| Compound | Space group | System | observed | Functional | Remark | Result |
|---|---|---|---|---|---|---|
| GeTe2 | Fdd2 | - | - | r2SCAN | - | lowest optical phonon at the zone centre (negative if imaginary) 14.54 cm⁻¹ |
| ScInSb$_{2}$Te$_{6}$ | R3m, no. 160 | - | - | rVV10 | without LO-TO splitting | top optical phonon 210 cm-1 |
| SrMoO4 | Cmcm | - | SrMoO4 (scheelite, I41/a): bulk modulus 71 GPa (powder, 300 K, high-pressure x-ray diffraction) | PBEsol | - | bulk modulus 47 GPa |
| YCuMnGe2 | I-4m2 | -1.5% uniaxial strain along [110] | - | MACE-MPA-0 (machine-learned potential) | - | energy relative to the unstrained cell 1.621 meV/atom; uniaxial stress, positive in tension -2.004 GPa |
| CaMgPd2Ge2 | P-3m1 | - | - | PBEsol | - | phonon-limited resistivity at 300 K 24.6 μΩ cm |
| Mg$_{2}$Sc$_{6}$CO | Fm-3m, no. 225 | - | - | AM05 | - | energy of formation -0.86 eV/atom |
| V5Al | Cmmm | - | - | HSE06 | - | bulk modulus 186 GPa |
| CaS$_{2}$ | I4/mcm, no. 140 | - | - | AK13 | - | mean electronic relative permittivity 4.837; long-wavelength refractive index (mean over directions) 2.199 |
| Sr$_{4}$MnCuO$_{6}$ | C2/m, no. 12 | - | - | LDA | - | largest spin moment on one atom 3.069 μB |
| Pt$_{2}$Au | I4/mmm, no. 139 | - | - | r2SCAN | - | phonon-limited resistivity at 300 K 12.7 μΩ cm |
| CsRbCaCl$_{4}$ | I4mm, no. 107 | +2.4% biaxial strain in (001), no Poisson relaxation | - | r2SCAN | - | mean distance to the nearest neighbour 2.906 Å; shortest distance from Rb to its first shell of neighbours 3.366 Å; longest distance from Rb to its first shell of neighbours 3.889 Å |
| AuGa | P6$_{3}$/mmc, no. 194 | - | - | r2SCAN | - | resistivity times mean free path, ρλ (in the basal plane) 9.272 10⁻¹⁶ Ω m²; resistivity times mean free path, ρλ (along c) 10.35 10⁻¹⁶ Ω m² |
| WRe$_{2}$S$_{5}$Te | P3m1, no. 156 | - | - | rVV10 | - | bulk modulus 52 GPa |
| ordered Zn$_{0.4}$Hg$_{0.6}$Te | I-4m2, no. 119 | - | - | PBEsol | - | elastic constant C44 24.07 GPa; Poisson's ratio (Hill average) 0.332; longitudinal speed of sound in a polycrystal 3.071 km/s; transverse speed of sound in a polycrystal 1.542 km/s; elastic Debye temperature 162.7 K |
| Ti4N3 | Cmmm | - | - | r2SCAN | - | lattice constant a 5.956 Å; lattice constant b 8.405 Å; lattice constant c 2.999 Å; density 5.165 g/cm³; mean distance to the nearest neighbour 2.074 Å |
| GeSb$_{2}$S$_{2}$Te$_{2}$ | R3m, no. 160 | applied [11-20]–[0001] shear of +3.6% | - | r²SCAN+rVV10 | - | energy relative to the unstrained cell 2.318 meV/atom; shear stress 0.727 GPa |
| Al$_{2}$InP$_{3}$ | P6$_{3}$22, no. 182 | - | - | WC | doubtful: it includes the strain energy of another functional's geometry | energy of mixing from AlP and InP in the P63/mmc structure 78.36 meV/atom |
| Ti$_{3}$Rh$_{2}$Ag | P4/mmm, no. 123 | - | - | HSE06 | doubtful: it includes the strain energy of another functional's geometry | energy of formation -0.60 eV/atom |
| Co3Zn | P4/mmm | - | - | PBEsol | - | lowest optical phonon at the zone centre (negative if imaginary) 143.6 cm⁻¹ |
| Mo$_{2}$SSe$_{2}$Te | Pm, no. 6 | ε$_{biax}$ = -2% in the (001) plane | - | HISS | - | calculated smallest direct gap 1.764 eV |
| Al2B4N3P3 | C222 | - | - | PET-OMAD-S (machine-learned potential) | without LO-TO splitting | top optical phonon 880 cm-1 |
| β′-MoO$_{3}$ | - | applied [010]–[001] shear of +2.25% | unstrained MoO3 (phase not stated): static permittivity 12 (77 K, at 10 kHz) | r2SCAN | doubtful: the cell may not be fully relaxed | static permittivity 226.8 |
| LiY2Ag | P4/mmm | - | - | HSE06 | - | lowest optical phonon at the zone centre (negative if imaginary) 88.62 cm⁻¹ |
| TiPdS$_{2}$ | R-3m, no. 166 | - | - | HSE06 | - | volume 18.2 Å³/atom |
| Co4Si | I4/m | -1.5% uniaxial strain along [001] | - | r2SCAN | - | lowest optical phonon at the zone centre (negative if imaginary) 181.6 cm⁻¹ |
| TaTiW$_{3}$ | I4mm, no. 107 | - | - | HSE06 | doubtful: it includes the strain energy of another functional's geometry | energy of formation -0.01 eV/atom |
| CdPb3Ga4O10 | P1 | - | - | MS-B86bl | - | calculated smallest direct gap 2.632 eV |
| CsSbTe2 | R3m | - | - | PET-MAD-S 1.6 (machine-learned potential) | - | energy of formation -0.63 eV/atom |
| Pb$_{6}$CdSTe$_{6}$ | R3m, no. 160 | ε$_{biax}$ = +1.5% in the (0001) plane | - | PBEsol | - | energy relative to the unstrained cell 2.730 meV/atom; mean in-plane stress, positive in tension 0.922 GPa |
| stannite Cu$_{2}$ZnSiTe$_{4}$ | I-42m, no. 121 | [110] axis strained uniaxially by -0.75% | - | r2SCAN | - | lowest optical phonon at the zone centre (negative if imaginary) 56.90 cm⁻¹ |
| TiV$_{2}$C$_{2}$ | R-3m, no. 166 | - | - | PET-MAD-S 1.6 (machine-learned potential) | - | bulk modulus 193 GPa |
| CsRbHOCl | P1, no. 1 | ε$_{biax}$ = +1.5% in the (001) plane | - | HSE06 | - | calculated smallest direct gap 4.673 eV |